Calculated properties

CdCsN3O6 [R3], neutral vacancy on the nitrogen sublattice (VN), 33-atom cell, μ_i = μ_i(pure element) by LDA (remark: doubtful: it includes the strain energy of another functional's geometry) → energy of formation 2.01 eV
Ca2S4Si [Fddd], (010) face, 11.9 Å slab by PBEsol+D3(BJ)-ATM → VBM depth below vacuum 5.97 eV
ordered InP0.6As0.4 [C2], (100) face, 18.8 Å slab by optB88-vdW → electron affinity χ 3.78 eV
Heusler HfCo2Sn [Fm-3m], Ni substituting for Co, 1 in 16 by r2SCAN (remark: doubtful) → substitutional energy -0.09 eV
rock-salt CTa [Fm-3m], cadmium at the tantalum position (CdTa), 1/27 substitution by PBEsol → substitutional energy 5.36 eV
Mo5TaW [I4mm], neutral tantalum antisite on the molybdenum site (TaMo) (site 5 of 5), 35 atoms/cell by PBEsol → density of electronic states g(E) within roughly 0.4 eV on either side of the Fermi level 0.493 states/eV per atom
Fe4InTi [F-43m], tungsten at the titanium position (WTi), 1/4 substitution by MACE-MPA-0 (machine-learned potential) → substitutional energy 1.60 eV
CsMo2O8V [P-3m1], (10-10) face, 4.9 Å slab by LDA → electron affinity χ 5.13 eV
Sc2Fe3Si [P63/mmc], Ge substituting for Si, 1 in 6 by PBEsol → density of electronic states g(E) within roughly 0.4 eV on either side of the Fermi level 0.800 states/eV per atom, spin polarization P close to the Fermi level -5.67 %, total magnetic moment per cell 21.51 μB, max. atomic spin moment m_s 1.456 μB
CGe15 [P1], neutral vacancy on the germanium sublattice (VGe) (site 2 of 15), Ge-rich environment, 32 atoms per supercell by LDA (remark: doubtful: it includes the strain energy of another functional's geometry) → energy of formation 2.93 eV
Hf6TiN7 [R-3m], O substituting for N (site 2 of 4), 14.3% O by r2SCAN → cell length a 3.177 Å, c-axis lattice parameter 54.53 Å, average distance from the dopant site to its 6 nearest neighbors 2.330 Å, relative change in mean atomic volume 0.288 %
CrF6InSn [P3], 2D form, 2-layer slab by rev-vdW-DF2 → energy of cleavage 0.62 J/m^2
Co4Mn [I4/m], (110) face, 11.6 Å slab by r2SCAN → surface formation energy 2.49 J/m^2
In3PbRu2 [Fmmm] by r2SCAN (remark: doubtful: the cell and its end members may not have kept one structure) → enthalpy of mixing ΔH_mix from the P4/mmm end members RuIn2 and RuPb2 16.07 meV per atom
Sc6NiZn5 [Cmmm] by r2SCAN → volume 18.0 Å³ per atom
ScGaAlInN4 [Pm] by r2SCAN → cell length a 5.422 Å, b lattice parameter 3.325 Å, c-axis lattice parameter 5.722 Å
Au3Ba2BiSn4 [P-4m2] by r2SCAN → density of electronic states g(E) within roughly 0.4 eV on either side of the Fermi level 0.355 states/eV per atom
BaPo [Fm-3m], strontium at the barium position (SrBa), 1/16 substitution by PBEsol → substitutional energy 0.22 eV
CoRhRu [P3m1] by PBEsol+DMFT → largest persistent d-electron local moment in the paramagnet 0.601 μB, largest unscreened (instantaneous) d-shell local moment 1.618 μB
BCU [Cmcm], (100) face, 9.0 Å slab by HSE06 → density of electronic states g(E) within roughly 0.2 eV on either side of the Fermi level 0.470 states/eV per atom
GeO2 [Ima2], tin at the germanium position (SnGe), dopant: Sn, 25% by HSE06 → calculated widest band gap in the vicinity of the Fermi level 5.014 eV, calculated electronic gap between occupied and empty levels 5.014 eV; vs experimental value: undoped GeO2 (rutile, P42/mnm): band gap = 4.68 eV (10 K, optical absorption)
AsHfPZr [P63mc], selenium at the phosphorus position (SeP), 1/8 substitution by PBEsol → substitutional energy 0.81 eV
CsCuAs [C2/m], neutral As vacancy, 36-atom cell, from the pure elements by LDA (remark: doubtful: it includes the strain energy of another functional's geometry) → energy of formation 1.56 eV
FeCoNi6 [Cmcm] by SevenNet-0 (machine-learned potential) → bulk modulus B_0 204 GPa